Calculated properties

Te (P3121, #152) / PBEsol (remark: doubtful: it relaxed to a cell whose proportions differ from the given one's by over 8%) / computed bandgap energy: 0.00 eV [measured: band gap = 0.32 eV (trigonal, quoted from earlier literature)]
NbNi5 (C2/m, #12) / LDA / computed bandgap energy: 0.00 eV
C10H5ClO3 (P-1), at 2 GPa / DD-r2SCANH / computed bandgap energy: 5.11 eV
In3B2As5 (Imm2) / HSE06 / computed bandgap energy: 0.60 eV
Ca2Zn3S3Te2 (R3m, #160) / B3LYP / computed bandgap energy: 1.77 eV
CoNi2Pd (P4/mmm, #123) / PBEsol / computed bandgap energy: 0.00 eV
SrCaSnPbTe4 (P2/m, #10), +3% uniaxial strain along [010] / MVS / computed bandgap energy: 1.81 eV
MoFeGaC (P-3m1, #164) / HISS / computed bandgap energy: 0.00 eV
Cu2HfSSe2 (C2/m), +2.4% uniaxial strain along [010], other dimensions held / HSE06 / computed bandgap energy: 1.65 eV
SnPt2SSe5 (Cm, #8), on the lattice of TiPt2SSe5 / HSE06+D3(BJ) / computed bandgap energy: 1.07 eV
Pb4STe3 (P4/mmm, #123) / GLLB-SC / computed bandgap energy: 0.72 eV
CaOsPtSi2 (I-4m2) / PBEsol / computed bandgap energy: 0.00 eV
CuGaSi2O6 (R3), at 10 GPa / B3PW91 / computed bandgap energy: 3.06 eV
SrMgAg2In2 (P-3m1), +1% biaxial strain in the (0001) plane / TM / computed bandgap energy: 0.00 eV
AlMo3 (Fm-3m, #225) / HSE06 / computed bandgap energy: 0.00 eV [measured: AlMo3 (Pm-3n): band gap = 0 eV (a metal, no gap)]
ZrGe (F-43m, #216) / LAK / computed bandgap energy: 0.41 eV [measured: ZrGe (Pnma): band gap = 0 eV (metallic, no gap)]